First-principles data

Li2MgCl4 (space group Fd-3m, No. 227) by r2SCAN+rVV10 => volume 20.1 Å^3/atom
CrTi4O11 (space group P2_1/m, No. 11) by r2SCAN+rVV10 => volume 11.2 Å^3/atom
LiBi4S7 (space group Cm, No. 8) by r2SCAN+rVV10 => volume 23.8 Å^3/atom
Rb2Bi6O3S6Cl2 (space group P-1, No. 2) by r2SCAN+rVV10 => volume 25.2 Å^3/atom
SrHfTeO6 (space group P312, No. 149) by r2SCAN meta-GGA => volume 14.8 Å^3/atom
CsLiAl2Te2S2 (space group C2/m, No. 12) by r2SCAN+rVV10 => volume 29.5 Å^3/atom
tricalcium tungstate (Ca3WO6) (space group R-3, No. 148) by r2SCAN meta-GGA => volume 13.9 Å^3/atom [experiment: Ca3WO6 (P21/c): volume = 12.91 Å³/atom (diffraction)]
In3AsP2 (space group Cc, No. 9) by r2SCAN+rVV10 => volume 26.3 Å^3/atom
Zr3TlP2S2 (space group R-3m) by r2SCAN meta-GGA => volume 21.3 Å^3/atom
gadolinium hafnate (Gd2Hf2O7) (space group Pmm2, No. 25) by r2SCAN meta-GGA => volume 13.2 Å^3/atom
Li2S2O7 (space group Pnma, No. 62) by r2SCAN meta-GGA => volume 11.9 Å^3/atom
silicon carbide (SiC) (space group P3, No. 143) by r2SCAN meta-GGA => volume 10.5 Å^3/atom [experiment: SiC (51-layer polytype, R3m): volume = 10.34 Å³/atom (diffraction)]